Experimentally, unstrained PtSe2 (P-3m1) has a volume of 20.18 Å³/atom (diffraction). DFT (LDA) predicts that 1T-PtSe<sub>2</sub> (under uniaxial strain of +1.2% in the [1-100] direction) has a mean atomic volume of 20 Å³/atom. DFT (PBE) predicts that MnFe<sub>2</sub>Ni<sub>2</sub> (#107) (under uniaxial strain of +2% in the [001] direction) has a mean atomic volume of 11 Å³/atom. EAM (force field) gives W<sub>3</sub>Mo (#10) (-0.8% biaxial strain parallel to (100)) a mean atomic volume of 16 Å³/atom. PET-OMat-S (machine-learned potential) gives Nb<sub>4</sub>CN<sub>3</sub> (#156) (P3m1 atomic arrangement with 25% mixed pairs) a mean atomic volume of 11 Å³/atom. DFT (PBEsol) predicts that RuNiSi2 (P21) has a mean atomic volume of 12 Å³/atom. DFT (PBEsol) gives Pb2CdSSe2 (Immm) a mean atomic volume of 26 Å³/atom. DFT (r2SCAN) predicts that MnHfSi (#63) (remark: doubtful) has a mean atomic volume of 15 Å³/atom. PET-OMat-S (machine-learned potential) predicts that RuPd3Si8 (C2/m) (at 4.5 GPa) has a mean atomic volume of 15 Å³/atom. DFT (r2SCAN) gives TiMoN<sub>2</sub> (#187) (pressure: 9 GPa) a mean atomic volume of 10 Å³/atom. In the lab, unstrained CdSe (P63mc) shows a volume of 28.05 Å³/atom (diffraction). MACE-MPA-0 (machine-learned potential) predicts that zinc-blende CdSe (-1% biaxial strain parallel to (001)) has a mean atomic volume of 30 Å³/atom. TPSS gives In3GaSbAs3 (Pmm2) a mean atomic volume of 29 Å³/atom. PET-MAD-S 1.6 (machine-learned potential) predicts that LiMgF<sub>3</sub> (#221) has a mean atomic volume of 9 Å³/atom. DFT (r2SCAN) predicts that MgIn2O4 (I4/mmm) has a mean atomic volume of 11 Å³/atom. DFT (PBE) gives SnGe<sub>2</sub>Te<sub>3</sub> (#123) (pressure: 6 GPa) a mean atomic volume of 27 Å³/atom. DFT (PBEsol) predicts that KLaTi2O6 (Amm2) (+3% uniaxial strain along [100]) has a mean atomic volume of 12 Å³/atom. PBE+D3(BJ) predicts that WMo<sub>3</sub>SeTe<sub>7</sub> (#6) has a mean atomic volume of 24 Å³/atom.